Calculated properties

In4GaP5 (space group R3m), (11-20) surface, 4.2 Å film by PBE+D3(BJ) -> IP 5.64 eV
InAl3C3 (space group P-6m2), neutral Al interstitial, 28-atom cell, from the pure elements by DFT (r2SCAN) -> formation enthalpy -1.01 eV
Ag3Sb(100) (space group Pmmn), 7.4 Å thick by PET-OMat-S (machine-learned potential) -> surface energy γ 0.45 J/m^2
SnGeO4 (space group P-421m), (100) surface, 9.2 Å film by DFT (r2SCAN) -> average distance from each atom to its closest neighbor 1.892 Å, slab thickness between the outermost nuclei 8.999 Å, minimum distance between any two atoms 1.800 Å
zirconia (space group Ccce), neutral krypton interstitial defect, biaxially strained by +2% in the (110) plane, supercell of 24 atoms, zirconium-rich by SevenNet-l3i5 (machine-learned potential) -> formation enthalpy 9.12 eV
Ga3As2Bi (space group Cm) by PET-MAD-S 1.6 (machine-learned potential) -> shear modulus (VRH average) 34.86 GPa, VRH Young's modulus 86.20 GPa, Poisson's ratio νH in the Hill approximation 0.236
CaCoSi2O6 (space group C2/c) by rVV10+U -> maximum local spin moment 2.766 Bohr magnetons [observed: ordered moment = 3.3 μB (for Co, neutron powder diffraction)]
BaHfCCl (space group R3m), (11-20) surface, 3.6 Å film by DFT-PBE -> calculated band-gap energy 0.00 eV
TaNbP2(010) (space group Pc), 9.4 Å thick by DFT (r2SCAN) -> work function φ 3.77 eV
Sb2Y3Al3N8 (space group Pm) by DFT-PBEsol -> mh* (harmonic average over directions) 1.082 mₑ
Bi2Sb2Se3Te3 (space group Cm), neutral vacant tellurium site (site 3 of 3), 30-atom simulation cell by PBE+D3(BJ) -> mean outward displacement of first-shell atoms from the defect site -0.166 Å, displacement d_max of the most displaced host atom 0.262 Å
AgCuIn4(100) (space group I422), 13.5 Å thick by DFT (r2SCAN) -> surface energy γ 0.58 J/m^2
SnSSe (space group C2/m), sheet, 3 layers by DFT (LDA) -> cleavage energy 0.21 J/m^2
SnC (space group Fm-3m), (001) surface, 7.1 Å film by DFT-PBE (remark: doubtful) -> N(E) within ~0.2 eV of EF 0.497 states/eV per atom
SrHfBi2Sb4 (space group P4/mmm) by DFT (LDA) (remark: doubtful: the cell and its end members may not have kept one structure) -> enthalpy of mixing ΔH_mix from the P4/mmm end members SrHfBi6 and SrHfSb6 -20.63 meV atom⁻¹
TiPtSi(110) (space group F-43m), 10.4 Å thick by HSEsol (remark: doubtful: the step to a band edge, which was taken from another method's bands, may not hold here) -> electron affinity χ 3.97 eV
FeRu (space group P4/mmm) by DFT-PBE (remark: doubtful) -> ΔH_mix from the Fm-3m end members Ru and Fe 38.39 meV atom⁻¹
GeSi2N4 (space group Pm), neutral vacant nitrogen site (site 6 of 8), 28-atom simulation cell by DFT-PBEsol (remark: doubtful) -> total magnetic moment per cell 0.082 Bohr magnetons, maximum local spin moment 0.023 Bohr magnetons
Ti2IrCo2Al(010) (space group Amm2), 3.8 Å thick by DFT-PBEsol -> average distance from each atom to its closest neighbor 2.374 Å, slab thickness between the outermost nuclei 2.732 Å, minimum distance between any two atoms 2.239 Å
Ga2Te2Se (space group Cc) by DFT-PBEsol -> ρ_calc 5.435 g/cc, average distance from each atom to its closest neighbor 2.483 Å, cell parameter a 12.20 Å, unit-cell parameter b 7.011 Å, c-axis length 7.887 Å, conventional-cell β 120.9 degrees
TiV3O8 (space group Cmmm) by DFT (LDA) -> N(E) within ~0.4 eV of EF 0.531 states/eV per atom, spin polarisation near the Fermi level 66.75 %, maximum local spin moment 0.769 Bohr magnetons
Hf2TiVO8 (space group C222) by DFT (r2SCAN) (remark: doubtful: it includes the strain energy of another functional's geometry) -> enthalpy of mixing ΔH_mix from the C222 end members Ti3VO8 and Hf3VO8 11.69 meV atom⁻¹
MgZnSe2 (space group P6_3mc), copper-for-zinc substitution, 25% Cu doping by rSCAN (remark: doubtful: the moment doesn't fit the electron count, so bands are partly filled on this k-mesh) -> total magnetic moment per cell 0.575 Bohr magnetons, maximum local spin moment 0.233 Bohr magnetons
Co4AlFe3 (space group Im-3m) by DFT-PBE -> ΔHf -0.19 eV per atom
TaW(010) (space group Imma), 6.8 Å thick by DFT (LDA) -> work function φ 5.00 eV
Mg3Al3Cd (space group Cm) by DFT-PBE (remark: doubtful: it includes the strain energy of another functional's geometry) -> enthalpy of mixing ΔH_mix from the C2/m end members Mg3Al4 and Mg3Cd4 13.84 meV atom⁻¹
GeSiCSn (space group P3m1), antimony-for-tin substitution, 1 out of 9 by DFT-PBEsol -> cell parameter a 3.721 Å, c-axis length 6.160 Å, average bond length at the dopant site (3 nearest neighbors) 2.278 Å, per-atom volume change ΔV/V0 0.663 %
tantalum(V) nitride, (001)-oriented film, around 10 angstroms thick, outermost tantalum swapped out for antimony by HSE06@PBE -> calculated band-gap energy 1.48 eV
α-germanium selenide (space group Pnma), 2D form, 1-layer by DFT (LDA) -> IP 4.75 eV [observed: GeSe (orthorhombic layered, Pnma): ionisation energy = 5.48 eV (XPS)]
skippenite (Bi2Se2Te) (space group R-3m), 2D form, 1-layer by PBE+D3(BJ) -> ΔHf -0.24 eV per atom
ReWS4 (space group Pm) by PBE+D3(BJ) -> N(E) within ~0.2 eV of EF 0.441 states/eV per atom
Sn2S2SeTe (space group P3m1), bismuth-for-tellurium substitution, 1 in every 4, with -0.75% equibiaxial strain parallel to (0001) in the ordered crystal's frame by PBE+D3(BJ) -> cell parameter a 3.764 Å, c-axis length 12.56 Å, average bond length at the dopant site (3 nearest neighbors) 2.978 Å, per-atom volume change ΔV/V0 2.510 %